Computed values

PBE0@PBE gives the (010) surface plane of monoclinic KO₃Cl [P2₁/m] (11.2 Å thick layer) a calculated bandgap energy of 7.63 eV. Experimentally, bulk KO3Cl (P21/m) has a band gap of 8.0 eV (reflection and photoemission yield spectra).
PBE+D3(BJ) predicts that the neutral O interstitial (Oᵢ) in pyrite-type CdSe₂ (24-atom supercell, Se-rich conditions) (remark: doubtful: it includes the strain energy of another functional's geometry) has a defect formation energy of 0.07 eV.
BLYP predicts that a N atom occupying an O lattice site (N_O) (site 1 of 4) in barium zirconium tin oxide (Ba₃ZrSn₂O₉) [P4/mmm] (site fraction 1/18) has a total magnetic moment per cell of 1 μB and a maximum local spin moment of 0.802 μB.
DFT-PBEsol predicts that V substituting for Ta in TaWS4 [P-6m2] (1 in 4) has a mean density of states in a window of roughly ±0.4 eV centred on EF of 0.345 states/eV per atom, a total magnetic moment per cell of 0.000 μB and a maximum local spin moment of 0.000 μB.
DFT-PBE gives the (112̄0) surface plane of hcp elemental iron (3.6 Å thick layer) (remark: doubtful) an E_vac − EF of 3.74 eV. Experiment gives Fe (α, Im-3m) a work function of 4.5 eV (thermionic).
DFT-PBE gives barium aluminum phosphide (BaAl₂P₂) [P6₃/mmc] (remark: doubtful) a mean density of states in a window of roughly ±0.2 eV centred on EF of 0.069 states/eV per atom.
DFT-PBE gives the (101̄0) surface plane of wurtzite cuprous hydride (9.8 Å thick layer) an EA of 3.80 eV.
DFT-PBE predicts that strontium nickel arsenide (SrNi₂As₂) [I4/mmm] has an a-axis lattice constant of 4.152 Å, a unit cell dimension c of 10.69 Å, a volumetric mass density of 6.397 g/cc, a mean nearest-neighbour distance of 2.561 Å and a min. internuclear distance of 2.375 Å. As measured, it has a = 4.137, c = 10.188 Å (ThCr2Si2-type tetragonal, single crystal, 124 K, single-crystal x-ray diffraction).
r²SCAN+SOC predicts that the (112̄0) surface plane of PdPtSbI [P3m1] (8.5 Å thick layer) has an E_vac − EF of 4.68 eV.
MACE-MPA-0 (machine-learned potential) predicts that a neutral Cd vacancy defect (Vac_Cd) in ordered Cd₀.₅Zn₀.₅S₀.₅Se₀.₅ [R3m] (28-atom cell, chemical potentials of the pure elements) has a defect formation energy of 2.54 eV.
DFT-r2SCAN predicts that LaCuOTe (lanthanum copper oxytelluride) [P4/nmm] has an a-axis lattice constant of 4.176 Å and a unit cell dimension c of 9.375 Å. Experiment gives it a = 4.181, c = 9.344 Å.
rev-vdW-DF2 predicts that a neutral Mo vacancy defect (Vac_Mo) in titanium molybdenum telluride (TiMoTe₄) [P6̄m2] (24-atom host supercell) has a mean density of states in a window of roughly ±0.4 eV centred on EF of 0.732 states/eV per atom.